Computed values

As1 Ca1 K1 (P4/nmm) by r2SCAN+D3(BJ) (remark: doubtful: it includes the strain energy of another functional's geometry) => E_f -1.0 eV atom⁻¹
C1 F2 Y2 (P-3m1) by r2SCAN+D3(BJ) => E_f -2.8 eV atom⁻¹
Cu4 Ge2 Se3 Te3 (P1) by MACE-MPA-0 (machine-learned potential) => E_f -0.2 eV atom⁻¹
La2 O6 Sc1 Y1 (P21/c) by MACE-MPA-0 (machine-learned potential) => E_f -3.7 eV atom⁻¹
Au8 Sn1 (I4/mmm) by SevenNet-l3i5 (machine-learned potential) => E_f 0.0 eV atom⁻¹
Al1 Cu4 Ga3 Zr4 (P-43m) by LDA (remark: doubtful: it includes the strain energy of another functional's geometry) => E_f -0.4 eV atom⁻¹
C1 Ge1 Pb1 Si7 (Pm) by HSE06 (remark: doubtful: it includes the strain energy of another functional's geometry) => E_f 0.3 eV atom⁻¹
Ag1 Rh2 Zr2 (P4/mbm) by r2SCAN+SOC => E_f -0.6 eV atom⁻¹
Al1 Ga1 In2 N5 Sc1 (Cm) by PBEsol => E_f -0.7 eV atom⁻¹
Ag4Al (I4/m) by PBEsol => E_f -0.1 eV atom⁻¹
Ag2 Cu3 Ir1 Ni1 (Cm) by r2SCAN => E_f 0.3 eV atom⁻¹
Co2 Fe4 Mn1 (Fmm2) by MACE-MPA-0 (machine-learned potential) => E_f 0.0 eV atom⁻¹
Al2 Au4 Sr3 (C2/m) by LDA (remark: doubtful: it includes the strain energy of another functional's geometry) => E_f -0.7 eV atom⁻¹
Rh5Cu (C2/m) by PET-OMAD-S (machine-learned potential) => E_f 0.0 eV atom⁻¹
As1 Bi3 La4 O4 Ti2 Zn2 (Fmm2) by HSE06 (remark: doubtful: it includes the strain energy of another functional's geometry) => E_f -1.8 eV atom⁻¹
orthorhombic PtSi (Pnma) by rMS-RPBEl => E_f -0.7 eV atom⁻¹; vs experiment: formation enthalpy -120 kJ/mol (298.15 K)
Ge3 Pd4 Pt4 Si1 (I4mm) by HSE06 => E_f -0.7 eV atom⁻¹
As1 Sb1 Sr2 Zn1 (Cmc21) by PBEsol => E_f -0.9 eV atom⁻¹
Fe11Co (P-6m2) by optB86b-vdW (remark: doubtful: it includes the strain energy of another functional's geometry) => E_f 0.0 eV atom⁻¹
N1 Ti2 (P-31m) by r2SCAN => E_f -1.4 eV atom⁻¹; vs experiment: N1 Ti2 (P42/mnm): formation enthalpy -397.4 kJ/mol (handbook value quoted as experimental)
Y2NiPdAs2 (Pmc21) by r2SCAN-L (remark: doubtful: it includes the strain energy of another functional's geometry) => E_f -1.1 eV atom⁻¹
Ge5 Pd2 Si1 Sr2 (Amm2) by TPSS (remark: doubtful: it includes the strain energy of another functional's geometry) => E_f -0.6 eV atom⁻¹
ordered WS1.5Te0.5 (C2/m), 2D sheet, 1 layer by rVV10 => E_f -0.6 eV atom⁻¹
Al6 Cu1 Ni1 Ti4 (P-3m1) by r2SCAN (remark: doubtful) => E_f -0.5 eV atom⁻¹
PbTe3 (P4/nmm) by PBEsol => E_f -0.1 eV atom⁻¹
Se12 Ta7 (C2/m), 2D sheet, 1 layer by HSE06+D3(BJ) (remark: doubtful: it includes the strain energy of another functional's geometry) => E_f -0.8 eV atom⁻¹
Sc5Pd4Zn (P4/mmm) by PET-MAD-S 1.6 (machine-learned potential) => E_f -0.8 eV atom⁻¹
As1 Co1 Ni1 (F-43m) by r2SCAN+rVV10 => E_f -0.1 eV atom⁻¹
P2 Pb2 Se6 Sn1 (P3) by r2SCAN => E_f -0.3 eV atom⁻¹
In1 Nb2 Ti2 (C2/m) by HSE06 (remark: doubtful: it includes the strain energy of another functional's geometry) => E_f 0.0 eV atom⁻¹
Cd1 Cs2 Ge1 O3 S1 (P1) by rSCAN (remark: doubtful: it includes the strain energy of another functional's geometry) => E_f -1.5 eV atom⁻¹
Hg3 Sr1 (P63/mmc) by r2SCAN => E_f -0.5 eV atom⁻¹